[PBE+U] Ba5Ni4CO13 (Pm): maximum local spin moment = 1.580 μB
[DFT-PBEsol] sodium ferrite (C2/m), uniaxial strain ∥ [001]: -1%: maximum local spin moment = 3.629 μB, strain energy E_s = 0.667 meV/atom, axial stress under uniaxial loading (tensile positive) = -1.771 GPa [experiment: unstrained NaFeO2 (β, Pna21): ordered moment = 4.2 μB (for Fe, 290 K)]
[SCAN] CeAg2Ga2 (I4/mmm): maximum local spin moment = 0.872 μB
[vdW-DF2] MnNiF4 (P4/nbm): maximum local spin moment = 4.590 μB
[HSEsol] ordered AgCoAl0.5Ga0.5O3 (Pmm2), magnetic ordering: ferromagnetic: maximum local spin moment = 2.516 μB
[DFT-PBEsol] CsVBr3 (P63/mmc), +4.5% biaxial strain parallel to (10-10), zero out-of-plane strain (remark: not the ground state): maximum local spin moment = 2.499 μB, strain energy E_s = 13.63 meV/atom, average in-plane stress (tensile positive) = 1.395 GPa [experiment: unstrained CsVBr3 (CsNiCl3 type, P63/mmc): ordered moment = 1.87 μB (for V, neutron diffraction)]
[DFT-HSE06] MnMg2S3 (I-4m2): maximum local spin moment = 4.172 μB
[DFT-r2SCAN] RbMn3As5O19 (Cm): maximum local spin moment = 2.940 μB
[PBE+U] EuOs4Sb12 (Im-3): maximum local spin moment = 6.740 μB
[DFT-r2SCAN] Li2Cr4O7 (C2/c): maximum local spin moment = 2.830 μB
[DFT-PBE] Fe6CdGe6 (Cmcm): maximum local spin moment = 1.940 μB
[PBE+U] GdNiHg2Ga2 (Cmcm): maximum local spin moment = 6.930 μB
[DFT-PBE] Mn3IrAl3Sn (P-6m2), -2.4% biaxial strain parallel to (0001), zero out-of-plane strain: maximum local spin moment = 1.803 μB, strain energy E_s = 20.72 meV/atom, average in-plane stress (tensile positive) = -10.45 GPa
[DFT-r2SCAN] glaserite-type K3YV2O8: maximum local spin moment = 0.000 μB
[DFT-PBE] manganese monotelluride (P63/mmc): maximum local spin moment = 3.648 μB [experiment: ordered moment = 4.8 μB (hexagonal NiAs type, for Mn, neutron diffraction)]
[DFT-PBE] HfMnSi2 (Immm): maximum local spin moment = 1.440 μB